Task: estimate the DFT (PBEsol) result for CaPd2P2 (space group I4/mmm).
Answer: volume 16 Å³/atom

Q: What does DFT (PBE) give for SnHfSr$_{2}$O$_{6}$ (space group #123)?
A: The volume is 14 Å³/atom.

Task: estimate the PET-OMat-S+D3(BJ) (machine-learned potential) result for Zn$_{3}$MgO$_{4}$ (space group #121) (-3% biaxial strain in the (100) plane).
Answer: volume 12 Å³/atom

Task: estimate the DFT (PBE) result for Cu$_{2}$SiO$_{4}$ (space group #141) (+0.8% biaxial strain in the (001) plane).
Answer: volume 11 Å³/atom

Q: What does PET-OMAD-S (machine-learned potential) give for MgCu2Se2 (space group P-4m2)?
A: The volume is 19 Å³/atom.

Task: estimate the SevenNet-l3i5 (machine-learned potential) result for HfAl$_{2}$PbO$_{6}$ (space group #121).
Answer: volume 10 Å³/atom

Task: estimate the SevenNet-l3i5 (machine-learned potential) result for β-silicon nitride (-0.8% uniaxial strain along [0001]).
Answer: volume 11 Å³/atom
When unstrained Si3N4 (P63/m) is measured, the volume is 10.39 Å³/atom (150 K, diffraction).

Q: What does PET-MAD-S 1.6 (machine-learned potential) give for ScAl2N3 (space group Cm)?
A: The volume is 12 Å³/atom.

Q: What does PET-OMAD-S (machine-learned potential) give for delta2-molybdenum mononitride (-2% uniaxial strain along [1-100])?
A: The volume is 10 Å³/atom.
When unstrained MoN (P63mc) is measured, the volume is 10.01 Å³/atom (diffraction).

Task: estimate the MACE-MPA-0 (machine-learned potential) result for tetragonal barium peroxide (space group #139) (-1.6% biaxial strain in the (100) plane).
Answer: volume 17 Å³/atom
Measurements on unstrained BaO2 (I4/mmm) find a volume of 16.33 Å³/atom (diffraction).

Q: What does SevenNet-0 (machine-learned potential) give for TaNb2C3 (space group Immm) (+1% biaxial strain in the (001) plane)?
A: The volume is 11 Å³/atom.

Q: What does WC give for Cs2SnI6 (space group Fm-3m) (-1% biaxial strain in the (001) plane)?
A: The volume is 41 Å³/atom.
Experimentally, unstrained Cs2SnI6 (Fm-3m) has a volume of 43.67 Å³/atom (293 K, diffraction).